{"formula": "Li4SiGeO6", "sg": "No. 8", "case": "uniaxial strain ∥ [001]: +1.2%", "xc": "PBEsol", "volume per atom [Å³/atom]": 10.3}
{"formula": "Li6Pb5Al", "sg": "No. 156", "xc": "PET-MAD-S 1.6 (machine-learned potential)", "formation energy per atom [eV per atom]": -0.23}
{"formula": "TiN", "xc": "GFN1-xTB (tight binding)", "remark": "without LO-TO splitting", "maximum zone-center phonon frequency (no LO-TO splitting) [cm-1]": 289}
{"formula": "Cs5RbBr6", "sg": "No. 164", "xc": "PBEsol", "m_e* [m₀]": 0.37}
{"formula": "WVO4", "sg": "No. 187", "xc": "PBE+D3(BJ)", "formation energy per atom [eV per atom]": -1.98}
{"formula": "Sn2Ge5Si", "sg": "No. 6", "xc": "PBEsol", "shortest Ge–neighbor distance in the first coordination shell [Å]": 2.435, "longest Ge–neighbour distance in the first coordination sphere [Å]": 2.625}
{"formula": "InGa2PAs2", "sg": "P3m1", "xc": "PBEsol", "a-axis length [Å]": 4.045, "unit-cell edge length c [Å]": 9.980, "crystal density [g/cc]": 5.109, "average nearest-neighbor distance [Å]": 2.438}
{"formula": "SnC8Si", "sg": "No. 1", "case": "ordered P1 structure with 80% unlike-atom pairs", "xc": "PBEsol", "crystal density [g/cc]": 4.941, "average nearest-neighbor distance [Å]": 1.637, "a-axis length [Å]": 4.837, "b [Å]": 5.589, "unit-cell edge length c [Å]": 6.596}
{"formula": "VMoSe3S", "sg": "No. 156", "case": "at p = 1 GPa", "xc": "LDA", "DOS at E_F [states/eV per atom]": 0.563, "spin polarisation of the electronic states near the Fermi level [%]": -14.16, "maximum atom-resolved spin moment [μ_B]": 0.305}
{"formula": "trigonal Te", "sg": "P3121", "xc": "PBE", "incompressibility [GPa]": 22, "experimental value": "bulk modulus = 24 GPa"}
{"formula": "Sc6CoTe2", "sg": "P-62m", "case": "-0.5% uniaxial strain along [0001]", "xc": "PBEsol", "density of electronic states g(E) within roughly 0.2 eV on either side of the Fermi level [states/eV per atom]": 1.239, "E_strain [meV/atom]": 0.176, "tension-positive uniaxial stress [GPa]": -0.497}
{"formula": "SiC", "sg": "No. 119", "case": "(001) biaxial strain, ε = +1%", "xc": "PBEsol", "a-axis length [Å]": 2.989, "unit-cell edge length c [Å]": 23.92, "crystal density [g/cc]": 3.115, "average nearest-neighbor distance [Å]": 1.820, "shortest C–neighbor distance in the first coordination shell [Å]": 1.725, "longest C–neighbour distance in the first coordination sphere [Å]": 1.875, "experimental value": "unstrained SiC (4H, P63mc): density = 3.2 g/cm³"}
{"formula": "In2Al2P3As", "sg": "No. 160", "case": "(0001) biaxial strain, ε = -1.2%", "xc": "PBE", "m_h* (harmonic average over directions) [m₀]": 0.221, "E_strain [meV/atom]": 3.274, "mean in-plane normal stress in the tension-positive convention [GPa]": -1.818}
{"formula": "t-ZrO2", "case": "uniaxial strain ∥ [110]: +3%", "xc": "LDA", "E_strain [meV/atom]": 13.66, "tension-positive uniaxial stress [GPa]": 13.44}
{"formula": "CuInGeS4", "sg": "No. 82", "case": "+2.4% (001) biaxial strain, out-of-plane dimension fixed", "xc": "LDA", "m_h* (harmonic average over directions) [m₀]": 0.423, "E_strain [meV/atom]": 6.829, "mean in-plane normal stress in the tension-positive convention [GPa]": 2.068}
{"formula": "Zn2SSe", "sg": "No. 166", "xc": "PET-OMat-S (machine-learned potential)", "volume per atom [Å³/atom]": 18.0}
{"formula": "Cu3AsSe4", "sg": "No. 121", "case": "+2% (001) biaxial strain, out-of-plane dimension fixed", "xc": "LDA", "density of electronic states g(E) within roughly 0.2 eV on either side of the Fermi level [states/eV per atom]": 0.357, "E_strain [meV/atom]": 8.129, "mean in-plane normal stress in the tension-positive convention [GPa]": 3.124}
{"formula": "WMo3S6Te2", "sg": "No. 44", "case": "(010) biaxial strain, ε = -1.5%", "xc": "r²SCAN+rVV10", "m_h* (harmonic average over directions) [m₀]": 1.952}
{"formula": "c-BP", "case": "(110) biaxial strain, ε = -1.2%", "xc": "GW (G0W0@PBE)", "calculated smallest direct gap [eV]": 4.143, "experimental value": "BP (F-43m): smallest direct gap = 4.25 eV (film, photo- and electroreflectance)"}
{"formula": "Pd3PtNi8", "sg": "No. 12", "xc": "MACE-MPA-0 (machine-learned potential)", "formation energy per atom [eV per atom]": 0.02}
{"formula": "SiO2", "sg": "No. 180", "case": "(10-10) biaxial strain, ε = +1%", "xc": "r2SCAN", "E_strain [meV/atom]": 1.755, "mean in-plane normal stress in the tension-positive convention [GPa]": 2.230}
{"formula": "La2MnSb4", "sg": "No. 115", "case": "+1.8% [100]/[001] shear strain", "xc": "PBEsol", "density of electronic states g(E) within roughly 0.4 eV on either side of the Fermi level [states/eV per atom]": 0.492, "maximum atom-resolved spin moment [μ_B]": 3.179, "E_strain [meV/atom]": 0.800, "tangential stress [GPa]": 0.540}
{"formula": "CdSnO3", "sg": "No. 155", "case": "(11-20) biaxial strain, ε = -0.8%", "xc": "PBEsol", "m_e* [m₀]": 0.15}
{"formula": "Li4AgF5", "sg": "R-3m", "case": "+1% biaxial strain in the (0001) plane", "xc": "LDA", "E_strain [meV/atom]": 0.904, "mean in-plane normal stress in the tension-positive convention [GPa]": 1.644}